Computed values

orthorhombic Ag2AuCu5 [Immm]
functional: EAM (force field)
volume: 14.2 Å³ per atom

Sc4PSeS2 [P2/m], -1% biaxial strain in the (100) plane
functional: PBEsol
volume: 17.8 Å³ per atom

Pd8Si2Bi [C2/m]
functional: SevenNet-0 (machine-learned potential)
remark: doubtful: it relaxed to a cell whose proportions differ from the given one's by over 8%
volume: 16.3 Å³ per atom

MgPb4SSe4 [I4/m], -0.5% biaxial strain in the (001) plane
functional: HSE06
volume: 27.0 Å³ per atom

trigonal SrBi2O6 [P-31m], under uniaxial strain of +3% in the [11-20] direction
functional: PBEsol
volume: 16.1 Å³ per atom
lab value: unstrained SrBi2O6 (P-31m): volume 15.77 Å³/atom (diffraction)

orthorhombic YAu4In [Cmmm]
functional: r²SCAN
volume: 20.9 Å³ per atom

Sc2GeO4 [Fd-3m]
functional: SevenNet-0 (machine-learned potential)
volume: 13.7 Å³ per atom

tetragonal W5Si3 [I4/mcm], biaxial ε∥ = -0.8%, (110) plane
functional: r²SCAN
volume: 14.1 Å³ per atom

tetragonal BaFCl [P4/nmm]
functional: PBEsol
volume: 22.5 Å³ per atom
lab value: volume 23.25 Å³/atom (diffraction)

orthorhombic In4N2AsSb [Pmm2]
functional: PET-OMAD-S (machine-learned potential)
volume: 22.4 Å³ per atom

Zr3TiN [Pm-3m]
functional: N12
volume: 17.6 Å³ per atom

orthorhombic GaBN2 [Aem2], P = 2 GPa
functional: rev-vdW-DF2
volume: 10.4 Å³ per atom

rhombohedral BaSnO3 [R-3], P = 10 GPa
functional: HSE06
volume: 14.8 Å³ per atom
lab value: BaSnO3 (Pm-3m) at ambient pressure: volume 13.87 Å³/atom (diffraction)

Hf4AgIn3 [I4/mmm]
functional: PET-OMat-S (machine-learned potential)
volume: 21.1 Å³ per atom

trigonal In2ZrCl6 [P-31m], P = 1.5 GPa
functional: LDA
volume: 26.3 Å³ per atom

orthorhombic Ga2AlN2P [Imm2]
functional: r²SCAN+D4
volume: 13.6 Å³ per atom

Pb3CdSSe3 [P4mm], +0.5% biaxial strain in the (001) plane
functional: PET-OMat-S (machine-learned potential)
volume: 28.1 Å³ per atom

tetragonal Sr2Pt4AgSb3 [P-4m2], under uniaxial strain of -1.5% in the [001] direction
functional: r²SCAN
volume: 22.7 Å³ per atom

Sn2GeSi5 [Amm2]
functional: HSE06
volume: 23.7 Å³ per atom

cubic WAg [Pm-3m]
functional: MACE-MPA-0 (machine-learned potential)
volume: 16.7 Å³ per atom

monoclinic Cu3Ag3Sn2Sb2 [Pm]
functional: r²SCAN
volume: 19.5 Å³ per atom

orthorhombic BiNbO4 [Cmc21], biaxial ε∥ = +0.75%, (001) plane
functional: HSE06
volume: 14.0 Å³ per atom
lab value: unstrained BiNbO4 (P-1): volume 13.55 Å³/atom (diffraction)

orthorhombic Ag3NbSeTe3 [Ima2], ordered Cm structure with 42% unlike-atom pairs
functional: MACE-MPA-0 (machine-learned potential)
volume: 33.1 Å³ per atom

Sr10N4SeS3 [P1]
functional: PET-OMAD-S (machine-learned potential)
volume: 24.8 Å³ per atom

hexagonal Y6CoBiSb [P-6]
functional: r²SCAN
volume: 27.4 Å³ per atom

orthorhombic SnGeSe2 [Imma]
functional: OFR2
volume: 24.0 Å³ per atom

tetragonal OsCuC5N6O [I4mm]
functional: r²SCAN
volume: 21.2 Å³ per atom

orthorhombic IrNi6AgAl8 [Cmmm]
functional: PET-OMat-S (machine-learned potential)
volume: 12.8 Å³ per atom

Sr4SnS5 [I4/m]
functional: PBEsol
volume: 26.2 Å³ per atom

tetragonal LaPt2As [I-42d]
functional: OFR2
volume: 24.1 Å³ per atom

orthorhombic Hf4InGe [Cmmm]
functional: PET-MAD-S 1.6 (machine-learned potential)
volume: 20.6 Å³ per atom

triclinic CuAlSSe [P1], ordered P1 structure with 58% unlike-atom pairs
functional: HSE06
volume: 20.2 Å³ per atom